Simulation summary

Formula, Symmetry, System, Theory, Remark, Result, lab value
Cu3Ir, I4/mmm, -, PET-MAD-S 1.6 (machine-learned potential), -, G_H 67.77 GPa; polycrystalline Young's modulus (Hill) 181.7 GPa; single-crystal elastic constant C11 238.0 GPa; single-crystal elastic constant C12 157.1 GPa; single-crystal elastic constant C13 172.2 GPa; single-crystal elastic constant C33 235.4 GPa, -
Pd4GeSi, P4/mmm, -, MACE-MPA-0 (machine-learned potential), -, K_0 130 GPa, -
Sc2Co3Ga, R-3m, under 10 GPa pressure, LDA, without LO-TO splitting, highest-frequency Γ mode without LO–TO splitting 411 cm-1, -
CoTe5, P2/m, under 3 GPa pressure, HISS, without LO-TO splitting, highest-frequency Γ mode without LO–TO splitting 248 cm-1, -
B3 aluminium antimonide, -, -, PBEsol, -, calculated electronic band gap 1.13 eV, "band gap 1.62 eV (cubic, 298 K)"
KGaGeSeS3, P1, -, PET-OMat-S+D3(BJ) (machine-learned potential), -, E_f -0.75 eV per atom, -
W4Cu3, P6/mmm, -, HSE06, doubtful: it includes the strain energy of another functional's geometry, E_f 0.44 eV per atom, -
3R-ScCuO2, -, uniaxial strain ε = -2.4% along [1-100], rVV10, -, calculated lowest direct bandgap 2.227 eV, "unstrained ScCuO2 (3-layer polytype, R-3m): optical gap 3.88 eV (powder, UV-vis absorption spectra)"
Pb3Cd2S2Se3, R3m, -, HSE06, -, E_f -0.59 eV per atom, -
marcasite-type FeSe2, Pnnm, at 4 GPa, TPSSh, -, calculated lowest direct bandgap 1.915 eV, -
SrCdAsI, R-3m, +1% biaxial strain in the (0001) plane, r2SCAN+D3(BJ), -, energy relative to the unstrained structure 1.455 meV/atom; mean in-plane stress σ_∥ (positive = tensile) 0.715 GPa, -
Ga7AlS8, P3m1, uniaxial strain ε = -1% along [11-20], r2SCAN+D3(BJ), without LO-TO splitting, highest-frequency Γ mode without LO–TO splitting 469 cm-1, -
CdSiN2, I-42d, under 5 GPa pressure, LDA, -, lowest Γ-point phonon frequency excluding acoustic modes (imaginary reported as negative) 130.5 cm-1; average high-frequency dielectric constant 5.647; mean long-wavelength refractive index 2.376; double refraction (n_e − n_o) -0.071, -
VTl2F4, I4/mmm, "under biaxial strain of +2.4% in the (001) plane, other dimensions fixed", LDA, -, magnetic moment per atom 0.42 Bohr magnetons per atom, -
HfRhPdCu, Pmmm, -, PBEsol, -, mean atomic volume 14.6 Å³ per atom, -
diindium selenide (In2Se), P-3m1, (11-20) plane strained biaxially by -1.5%, MACE-MPA-0 (machine-learned potential), -, lowest Γ-point phonon frequency excluding acoustic modes (imaginary reported as negative) 64.69 cm-1, -
TaAu2, P6_3/mmc, -, r²SCAN, -, calculated electronic band gap 0.00 eV, -
Zr2VC, P-6m2, -, HISS, -, mean atomic volume 16.0 Å³ per atom, -
Mg2CdZnO4, I-42m, -, PBE0, -, calculated electronic band gap 3.70 eV, -
α-germanium(II) telluride, R3m, +3.6% shear deformation between [11-20] and [1-100], HSEsol, -, calculated lowest direct bandgap 1.067 eV, -
Mg2CdZn2S5, I-4m2, (001) plane strained biaxially by +1.5%, r²SCAN, -, cell length a 4.005 angstrom; unit cell dimension c 27.56 angstrom; mass density 3.397 g cm⁻³; avg. NN distance r_NN 2.415 angstrom; shortest Cd–neighbor distance in the first coordination shell 2.534 angstrom; maximum distance from Cd to its first-shell neighbors 2.534 angstrom, -
Rb2SnBrCl3I2, Fmm2, -, r²SCAN, -, mean atomic volume 35.8 Å³ per atom, -
Ti2V3, Fmmm, -, r²SCAN, -, average DOS within approximately ±0.2 eV of the Fermi level 1.605 states/eV per atom, -
AgAuS2, C2/m, uniaxial strain ε = +2% along [100], HSE06+D3(BJ), doubtful, calculated electronic band gap 0.68 eV, -
ScIn3GaN5, R3m, -, DSH, -, calculated lowest direct bandgap 1.471 eV, -
B2 RhIn, -, -, MACE-MPA-0 (machine-learned potential), without LO-TO splitting, highest-frequency Γ mode without LO–TO splitting 160 cm-1, -
Au5Ag, P-6m2, -, vdW-DF-cx, -, average DOS within approximately ±0.2 eV of the Fermi level 0.294 states/eV per atom, -
zinc blende cadmium monosulfide, F-43m, uniaxial strain ε = +1% along [001], PBEsol, -, "energy relative to the unstrained structure 0.217 meV/atom; σ (uniaxial, tension positive) 0.286 GPa", -
InGa4P5, R3m, +2% uniaxial strain along [0001], GFN1-xTB (tight binding), -, mean atomic volume 23.2 Å³ per atom, -
CdAg2ZrS4, I-4, -, r²SCAN, without LO-TO splitting, highest-frequency Γ mode without LO–TO splitting 364 cm-1, -
PdNiSi2, Pmn2_1, -, PBEsol, -, E_f -0.56 eV per atom, -
SrGa2Se2Te2, Cccm, -, r2SCAN+SOC, -, hole eff. mass (directional harmonic avg.) 0.648 m₀, -